compound & space group & case & method & remark & volume [Å³/atom] & experiment \\
\hline
titanium molybdenum rhenium sulfide TiMo2ReS8 & Imm2 & - & GFN1-xTB (tight binding) & doubtful: it relaxed to a cell whose proportions differ from the given one's by over 8% & 17 & - \\
Co2Pd2Mn & R3m & +2.4% biaxial strain in the (0001) plane & DFT-PBEsol & - & 13 & - \\
ZrSSe & P3m1 & - & PBE+D3(BJ) & - & 23 & - \\
AlF3 & Pm-3m & -1% biaxial strain in the (001) plane & WC & - & 12 & unstrained AlF3 (R-3c): volume 10.92 Å³/atom (diffraction) \\
zinc-blende GaN & F-43m & +2.4% biaxial strain in the (001) plane & PBE+D3(BJ)-ATM & - & 12 & unstrained GaN (P63mc): volume 11.52 Å³/atom (diffraction) \\
Ni$_2$InSb & Pmn2$_1$ & -3% uniaxial strain along [001] & DFT-PBEsol & - & 16 & - \\
HfCrN$_2$ & P4/mmm & - & MACE-MPA-0 (machine-learned potential) & - & 10 & - \\
barium germanate (BaGeO$_3$) & R32 & - & PBE+D3 & - & 15 & - \\
ordered Cd$_{0.5}$Zn$_{0.5}$MnSe$_2$ & Pm & - & DFT-PBE & - & 26 & - \\
tungsten carbide (WC) & Cmcm & -3.6% uniaxial strain along [100] & SevenNet-l3i5 (machine-learned potential) & - & 11 & unstrained WC (P-6m2): volume 10.38 Å³/atom (diffraction) \\
Cs$_2$AuTlI$_6$ & P4/mmm & - & DFT-PBE & - & 46 & - \\
ordered Ga$_{0.875}$Al$_{0.125}$As & Cm & -1% biaxial strain in the (100) plane & GFN1-xTB (tight binding) & - & 23 & - \\
ScGaO$_3$ & R3c & - & MACE-MPA-0 (machine-learned potential) & - & 11 & - \\
olivine lithium ferrophosphate & - & +1% uniaxial strain along [100] & DFT-PBEsol & not the ground state & 10 & unstrained LiFePO4 (Pnma): volume 10.39 Å³/atom (293 K, diffraction) \\
Hf2Au & I4/mmm & +1.5% biaxial strain in the (001) plane & DFT-PBE & - & 21 & unstrained Hf2Au (I4/mmm): volume 20.19 Å³/atom (diffraction) \\
SrMg$_2$ & P6$_3$/mmc & - & DFT (LDA) & - & 29 & volume 31.40 Å³/atom (diffraction) \\